A free-standing 2D crystal of monoclinic ordered W0.5Mo0.5Se2 (Pm, monoclinic) (4-layer slab) was studied in HSE06@PBE (remark: doubtful), where its ionization potential equals 5.07 eV.

Within DFT-PBE, rhombohedral YCoO3(11-20) (R-3c, rhombohedral) (t_film = 5.3 Å) is found to have an ionization potential of 4.62 eV.

marcasite-type FeSe2(010) (Pnnm, orthorhombic) (t_film = 17.4 Å) was studied in DFT-PBE (remark: doubtful), where its ionization potential equals 4.92 eV.

Within DFT (LDA), 4H-SiC(10-10) (H-terminated 10.7 Å slab) is found to have an ionization potential of 5.11 eV.

Within PBE+D3(BJ), a free-standing 2D crystal of ε-InSe (3-layer slab) is found to have an ionization potential of 5.48 eV.

orthorhombic ordered In0.8Ga0.2As(100) (Imm2, orthorhombic) (t_film = 8.6 Å) was studied in DFT-PBE, where its ionization potential equals 4.91 eV.

monoclinic ordered Mg0.6Zn0.4O(100) (C2/m, monoclinic) (t_film = 13.0 Å) was studied in DFT-PBEsol, where its ionization potential equals 4.18 eV.

A neutral boron vacancy in a sheet of BN (+1.6% in-plane biaxial strain, 32-atom supercell) was studied in PBE0@PBE, where its ionization potential equals 6.79 eV.

Within PBE+D3(BJ), a free-standing 2D crystal of beta-GaS (2-layer slab) is found to have an ionization potential of 5.94 eV. In the lab, GaS (P63/mmc) shows an ionisation energy of 6.5 eV (ultraviolet photoemission in ultrahigh vacuum).

Within DFT-PBE, β-Ga2O3(100) (C2/m, monoclinic) (t_film = 6.0 Å) is found to have an ionization potential of 7.02 eV.

trigonal ordered In0.5Al0.5As0.5P0.5(11-20) (P3m1, trigonal) (t_film = 8.2 Å) was studied in DFT-r2SCAN, where its ionization potential equals 5.71 eV.

trigonal Ga2BSbAs2(11-20) (P3m1, trigonal) (t_film = 7.8 Å) was studied in r2SCAN+D3(BJ)-ATM, where its ionization potential equals 5.07 eV.